{"formula": "LaGaSe2", "sg": "No. 4", "case": "+1% biaxial strain in the (001) plane", "xc": "r2SCAN meta-GGA", "volume [Å³/atom]": 26}
{"formula": "MgAgZn", "sg": "I4mm", "xc": "PET-OMAD-S (machine-learned potential)", "volume [Å³/atom]": 16}
{"formula": "InGa5P3As3", "sg": "No. 156", "xc": "PET-OMat-S (machine-learned potential)", "volume [Å³/atom]": 23}
{"formula": "Ga4AlNAs4", "sg": "No. 160", "xc": "MACE-MPA-0 (machine-learned potential)", "volume [Å³/atom]": 21}
{"formula": "W2CSi", "sg": "Pmn21", "xc": "HSE06 hybrid DFT", "volume [Å³/atom]": 13}
{"formula": "AuZn2AlTe4", "sg": "I-42m", "xc": "DFT (PBEsol)", "volume [Å³/atom]": 29}
{"formula": "TiIrAs", "sg": "P-62m", "xc": "DFT (PBEsol)", "volume [Å³/atom]": 15}
{"formula": "CoZn3", "sg": "I4/mmm", "xc": "optB86b-vdW", "volume [Å³/atom]": 13}
{"formula": "TiSn2S5Se", "sg": "No. 156", "xc": "optB88-vdW", "volume [Å³/atom]": 23}
{"formula": "Ag3PO4", "sg": "No. 164", "case": "+1% uniaxial strain along [11-20]", "xc": "r2SCAN meta-GGA", "volume [Å³/atom]": 14, "lab value": "unstrained Ag3PO4 (P-43n): volume 13.68 Å³/atom (diffraction)"}
{"formula": "alpha-SnS", "sg": "Pnma", "case": "-1.5% uniaxial strain along [010]", "xc": "DFT-LDA", "remark": "doubtful: it relaxed to a cell whose proportions differ from the given one's by over 8%", "volume [Å³/atom]": 23, "lab value": "unstrained SnS (Pnma): volume 24.19 Å³/atom (diffraction)"}
{"formula": "Ti2MoGa2", "sg": "C2/m", "xc": "MS0", "volume [Å³/atom]": 16}
{"formula": "La3In2", "sg": "No. 71", "case": "-3.6% biaxial strain in the (010) plane", "xc": "HSE06 hybrid DFT", "volume [Å³/atom]": 31}
{"formula": "LaPdSi", "sg": "No. 109", "xc": "r2SCAN+SOC", "volume [Å³/atom]": 22}
{"formula": "CoAgSn4", "sg": "No. 123", "xc": "LAK", "volume [Å³/atom]": 24}
{"formula": "Mg2SSe", "sg": "R-3m", "case": "-3% biaxial strain in the (0001) plane", "xc": "DFT (PBEsol)", "volume [Å³/atom]": 18}